Computed values

| formula | space group | case | functional | remark | result | lab value |
|---|---|---|---|---|---|---|
| Mo5 Ti2 | R-3m | (0001) surface plane, 12.7-Å-thick slab | PET-MAD-S 1.6 (machine-learned potential) | - | surface energy 3.50 J/m2 | - |
| Cd1 Cu1 Gd1 | P-62m | (10-10) surface plane, 6.4-Å-thick slab | HSE06 | - | net moment 2.73 μB/atom | - |
| Pd1 Tl2 | I4/mcm | (1 0 1) surface plane, 6.5-Å-thick slab | HSE06 | - | work function 3.85 eV | - |
| Al3 Nb2 Ru1 | - | (10-10)-cut slab, thickness ≈ 13 Å, indices referred to the ordered cell, Ge substituted for the outermost Al | PBEsol | - | density of states within about 0.2 eV of the Fermi level 0.632 states/eV per atom | - |
| As1 Ba4 | I4/m | neutral arsenic vacancy defect (VAs), 25-atom cell, Ba-rich growth conditions | HSE06 | doubtful: it includes the strain energy of another functional's geometry | defect formation energy 0.62 eV | - |
| As2 Cd4 Cs1 P1 | P4/mmm | - | PBEsol | - | volume 26.2 Å³/atom | - |
| Ca2 P3 Pt7 Zn1 | I-4m2 | - | r²SCAN | - | lattice constant a 4.019 Å; lattice constant c 26.81 Å | - |
| Ge1 Ti2 | I4/mmm | (0 0 1) surface plane, 7.1-Å-thick slab | r²SCAN | - | density of states within about 0.2 eV of the Fermi level 1.349 states/eV per atom | - |
| Al1 Co2 Ni1 Pt2 | P4mm | - | PET-OMat-S (machine-learned potential) | - | lowest optical phonon at the zone centre (negative if imaginary) 74.68 cm⁻¹ | - |
| C1b NiMnSb | - | (1 1 0) surface plane, 6.2-Å-thick slab | PBEsol | - | calculated band gap 0.00 eV | bulk NiMnSb (C1_b half-Heusler, F-43m): band gap 0 eV (metallic, no gap) |
| C3 Cu2 S3 | P-1 | vanadium-for-copper substitution (site 1 of 3), 1/8 substitution | N12 | - | density of states within about 0.4 eV of the Fermi level 0.241 states/eV per atom; spin polarisation near the Fermi level 20.60 %; net spin moment of the cell 1.757 μB; largest spin moment on one atom 1.767 μB | - |
| Rh1 Sb1 V1 | F-43m | (1 1 0) surface plane, 10.6-Å-thick slab | PBEsol | - | net moment 0.33 μB/atom | - |
| La3V2N6 | I4/mmm | - | r²SCAN+SOC | doubtful: it includes the strain energy of another functional's geometry | energy of formation -1.54 eV/atom | - |
| F3 Gd1 | Pnma | - | PBEsol | - | energy of formation -4.10 eV/atom | formation enthalpy -1699 kJ/mol (298.15 K, calorimetry) |
| Mo1 Ni7 | P-6m2 | neutral nickel vacancy defect (VNi) (site 3 of 3), periodic cell with 24 atoms | r²SCAN | - | mean outward shift of the defect site's first shell of neighbours -0.030 Å; largest shift of a host atom 0.076 Å | - |
| Co3 Zn1 | P4/mmm | - | LDA | - | density of states within about 0.2 eV of the Fermi level 1.256 states/eV per atom; mean Fermi velocity 2.440 10⁵ m/s; spin polarisation near the Fermi level -65.61 %; largest spin moment on one atom 1.559 μB | - |